PtAu2 (C2/m), +2.4% uniaxial strain along [100] by r²SCAN => volume 16.7 Å³ per atom
MoSi2Ti2 (C2/m) by HSE => volume 14.6 Å³ per atom
ZrTa3Ge2 (Fmm2) by r²SCAN => volume 17.4 Å³ per atom
P4W (C2/m) by LDA => volume 16.0 Å³ per atom
Cd3HgTe4 (Pmm2) by PET-OMAD-S (machine-learned potential) => volume 34.4 Å³ per atom
Cd2Hg2S3Se (Amm2) by Stillinger-Weber (force field) => volume 25.7 Å³ per atom
CsBeP (P-6m2) by r²SCAN => volume 24.4 Å³ per atom
CSc3 (P63/mcm) by GGA-PBEsol => volume 19.9 Å³ per atom
Cu2LiS4V (P-42m) by LDA => volume 19.6 Å³ per atom
Ta2Si (ditantalum silicide) (I4/mcm), (110) biaxial strain, ε = -1.2% by OFR2 => volume 15.6 Å³ per atom
AlHfPtRh (I-4m2) by r²SCAN => volume 15.7 Å³ per atom
fluorite-type AuIn2, uniaxial strain ∥ [110]: -0.75% by SOGGA11 => volume 24.0 Å³ per atom [measured: unstrained AuIn2 (Fm-3m): volume = 22.91 Å³/atom (diffraction)]
Co3NiRh2 (C2/m), uniaxial strain ∥ [001]: +1% by HSE12s => volume 13.5 Å³ per atom
alpha-tin (Fd-3m), 2 GPa by r²SCAN => volume 34.0 Å³ per atom [measured: Sn (Fd-3m) at ambient pressure: volume = 34.19 Å³/atom (diffraction)]
LiCdAlS3 (Cm) by optB88-vdW+U => volume 21.6 Å³ per atom
B2La2NiPdRh4 (I4/mmm), uniaxial strain ∥ [001]: -1.5% by MACE-MPA-0 (machine-learned potential) => volume 15.5 Å³ per atom
AgAl4Mg (C2/m) by HISS+SOC => volume 17.3 Å³ per atom
RbAgH2I4 (I222) by r²SCAN => volume 34.9 Å³ per atom
CsKS (F-43m) by HSE => volume 40.3 Å³ per atom
Ba2PtZn (Amm2) by GGA-PBEsol => volume 31.1 Å³ per atom
HgMg3Te4 (P-43m) by HSE => volume 34.1 Å³ per atom
HfIrPdSc (F-43m) by rSCAN => volume 17.5 Å³ per atom
Cl2Cs2F2Pb (I4/mmm) by HSE => volume 30.7 Å³ per atom
CoCr3Sn2 (P4mm) by GGA-PBEsol => volume 14.3 Å³ per atom